Computed values

Within r²SCAN, O replacing N in anti-ReO3 tricopper nitride (sublattice concentration 1/8) is found to have a cell length a of 3.801 Å, an average bond length at the dopant site (6 nearest neighbors) of 1.935 Å and a lattice volume change on a per-atom basis of 0.444 %.

η-Hf₃N₂(112̄0) surface [R3̄m] (6.4 Å thick) was studied in r²SCAN, where its density of states within about 0.2 eV of the Fermi energy equals 0.644 states/eV per atom.

Co substituting for V in VOCl [Pmmn] (25% Co) was studied in vdW-DF-C09, where its density of states within about 0.4 eV of the Fermi energy equals 0.706 states/eV per atom, its spin polarisation near the Fermi level equals 43.37 %, its M_tot per cell equals 7.441 μ_B and its highest spin moment of any atom equals 2.291 μ_B.

Within r2SCAN+rVV10, Au replacing Pt in fluorite-type Ga₂Pt [Fm3̄m] (sublattice concentration 1/8) (remark: doubtful) is found to have a density of states within about 0.4 eV of the Fermi energy of 0.404 states/eV per atom.

C40 niobium disilicide(0001) surface [P6₄22] (6.6 Å thick) was studied in GGA-PBE (remark: doubtful: it includes the strain energy of another functional's geometry), where its E_surf equals 2.21 J m⁻².

Within PBE+D4, Sb replacing Se (3-fold site) in a sheet of dibismuth triselenide (Bi₂Se₃) (16.7% Sb-doped) (remark: doubtful) is found to have a work function Φ of 5.13 eV.

Within DFT-LDA, the (100) surface of ε-Cu3Sn [Pmmn] (8.4 Å film) is found to have a work function Φ of 4.90 eV.

Zn₂EuP₂ [P3̄m1] was studied in PBE+D3(BJ)+U, where its net spin moment equals 1.40 μB/atom. When Zn2EuP2 (P-3m1) is measured, the saturation moment per atom is 1.4 μB (trigonal anti-La2O3 (CaAl2Si2) type, single crystal, in a saturating field, magnetisation versus field).

Within PET-OMat-S (machine-learned potential), monoclinic cobalt monogermanide is found to have an E_f of -0.22 eV per atom.

A neutral O vacancy (next to 1 Al and 1 Nb) in Pb4Al2TaNbO12 [I4/mmm] (40-atom cell, from the pure elements) was studied in SevenNet-0 (machine-learned potential), where its formation enthalpy equals 4.17 eV.

Within GGA-PBEsol, Al₂Ga₃As₅(010) surface [Cm] (8.1 Å thick) is found to have an E_surf of 0.72 J m⁻².

Within PBE+D3(BJ), a sheet of BiSbSeTe2 [R3m] (2 layers) (remark: doubtful) is found to have an ionization potential (IP) of 4.96 eV.